Simulation summary

crystal & symmetry & system & experiment & theory & remark & result \\
\hline
SnPtO4 & Cmmm & (010) surface, 13.2 Å film & - & hybrid DFT (HSE06) & - & calculated direct band gap 0.842 eV \\
Ni2O7P2 & C2/m & - & - & DFT (r2SCAN) & not the ground state & calculated largest E_g near the Fermi energy 2.574 eV; calculated energy separation between the highest filled and lowest empty states 2.574 eV \\
Co-Pd-Ni compound Co4Pd3Ni3 & P3m1 & In replacing Pd (site 1 of 3), dopant: In, 16.7% & - & hybrid DFT (HSE06) & - & electronic density of states near the Fermi level (within about 0.4 eV) 0.436 states/eV per atom; spin polarization P close to the Fermi level -44.20 %; net spin magnetization integrated over the cell 22.3 μB; maximum local spin moment 2.330 μB \\
Mn3CrPt12 & Im-3m & - & - & DFT (PBEsol) & - & compression modulus 253 GPa \\
Zn2Ta3NbN8 (zinc tantalum niobium nitride) & R-3m & - & - & DFT (LDA) & - & mean atomic volume 11.4 Å3/atom \\
ISbZn & Cmcm & freestanding sheet, number of layers: 1 & - & r2SCAN+rVV10 & - & calculated energy gap 0.99 eV \\
Sr-Mg-Y compound SrMg2Y & P4/mmm & neutral Sr-site vacancy, supercell size: 32 atoms, reference: pure elements & - & hybrid DFT (HSE06) & doubtful: it includes the strain energy of another functional's geometry & defect formation enthalpy ΔH_f 1.76 eV \\
Y-Ir-Ag compound Y4IrAg3 & P4/mmm & (110) slab, slab thickness = 7.4 Å & - & hybrid DFT (HSE06) & doubtful: it includes the strain energy of another functional's geometry & surface energy σ 1.05 J/m^2 \\
HfTi4S10 (hafnium titanium sulfide) & P-3m1 & neutral Ti-site vacancy (site 1 of 2), supercell size: 45 atoms, reference: pure elements & - & SOGGA & doubtful: it includes the strain energy of another functional's geometry & defect formation enthalpy ΔH_f 5.46 eV \\
FeTi2O5 (iron titanium oxide) & Cmcm & neutral Fe-site vacancy, 48-site supercell & - & PBEsol0 & - & calculated largest E_g near the Fermi energy 1.532 eV; calculated energy separation between the highest filled and lowest empty states 0.991 eV; net spin magnetization integrated over the cell 22 μB; maximum local spin moment 3.870 μB \\
As4BGa3 & P1 & neutral Ga-site vacancy (site 3 of 3), 32-site supercell & - & hybrid DFT (HSE06) & - & calculated largest E_g near the Fermi energy 0.716 eV; calculated energy separation between the highest filled and lowest empty states 0.000 eV \\
Ag2CdGeSeTe3 & Ama2 & - & - & MS1 & doubtful: it includes the strain energy of another functional's geometry & enthalpy of formation -0.19 eV atom⁻¹ \\
SnSi2 & P2/m & N substituting for Si (site 2 of 4), 1 in 16 & - & GAM & doubtful: it includes the strain energy of another functional's geometry & ΔE_sub 1.61 eV \\
Nb-Cu-Zn compound Nb2CuZn3 & P63/mmc & neutral Cu-site vacancy, 36-site supercell & - & DFT (r2SCAN) & - & electronic density of states near the Fermi level (within about 0.4 eV) 0.821 states/eV per atom \\
SrBi2S6 (strontium bismuth sulfide) & P-31m & - & - & DFT (PBEsol) & - & mean atomic volume 27.3 Å3/atom \\
HgS2SeZn2 & P3m1 & Au replacing Hg, substitution level 1/4 & - & PBEsol+D3(BJ) & doubtful: it includes the strain energy of another functional's geometry & ΔE_sub 1.10 eV \\
Au-Cu-Bi compound Au8Cu4Bi & C2/m & neutral Au-site vacancy (site 1 of 4), 26-site supercell & - & DFT (r2SCAN) & - & average nearest-neighbor outward relaxation at the defect site -0.066 Å; maximum host-atom displacement Δr_max 0.652 Å \\
Ni-Cu-Al compound Ni2CuAl3 & P21/m & - & - & r2SCAN+rVV10 & - & electronic density of states near the Fermi level (within about 0.4 eV) 0.283 states/eV per atom \\
La4FeCo3Sn4N4 & I-42m & - & - & hybrid DFT (HSE06) & doubtful & magnetization M 0.25 μ_B/atom \\
ScTaS4 & P2/m & sheet, 2 layers & - & sX-LDA & doubtful: this k-mesh is coarse for a metal & ionization potential (IP) 6.64 eV \\
LiRaFeF6 (lithium radium iron fluoride) & P312 & neutral Cu interstitial, 27-site supercell & - & DSH & doubtful & calculated largest E_g near the Fermi energy 4.850 eV \\
CeSb (cerium antimonide) & Fm-3m & - & formation enthalpy -252 kJ/mol (calorimetry) & DFT (r2SCAN) & - & enthalpy of formation -1.41 eV atom⁻¹ \\
CdLiPSe4 & I-4 & - & - & r2SCAN+D3(BJ) & - & mean atomic volume 26.3 Å3/atom \\
CGeSi & I-4m2 & As replacing Si, substitution level 1/10 & - & DFT (r2SCAN) & - & electronic density of states near the Fermi level (within about 0.4 eV) 0.128 states/eV per atom \\
RbTlS (rubidium thallium sulfide) & C2/m & neutral Rb-site vacancy, supercell size: 36 atoms, reference: pure elements & - & r2SCAN+D3(BJ) & - & defect formation enthalpy ΔH_f 2.70 eV \\
BaCu4P2 (barium copper phosphide) & C2/m & (110) slab, slab thickness = 3.8 Å & - & DFT (r2SCAN) & - & average nearest-neighbour interatomic distance 2.367 Å; extent of the slab's atomic coordinates along the surface normal 2.228 Å; shortest interatomic distance 2.211 Å \\
Fe-Co compound Fe6Co & R-3 & - & - & DFT (LDA) & - & magnetization M 2.16 μ_B/atom \\
Bi2GaHfTa2Zr3 & Amm2 & - & - & DFT (LDA) & doubtful: the reference from which the result counts may be unsound & mixing energy relative to Hf3Zr3GaBi2 and Ta3Zr3GaBi2 in the P-62m structure -2.188 meV atom⁻¹ \\
Ge3Te4 & - & (001) film, about 12 Å thick, with Se for the outermost Te & - & TM & doubtful & electronic density of states near the Fermi level (within about 0.2 eV) 0.417 states/eV per atom \\
rutile VO2 & P42/mnm & - & - & rMS-RPBEl & - & magnetization M 0.33 μ_B/atom \\
La-Sc-Pd-Ga compound LaScPd2Ga2 & P-3m1 & - & - & DFT (r2SCAN) & - & electronic density of states near the Fermi level (within about 0.2 eV) 0.689 states/eV per atom \\
HgTl4S2 (mercury thallium sulfide) & P-1 & - & - & DFT (PBEsol) & doubtful: it relaxed to a cell whose proportions differ from the given one's by over 8% & lowest q = 0 optical phonon frequency ν_opt (minus sign if imaginary) 26.82 cm^-1 \\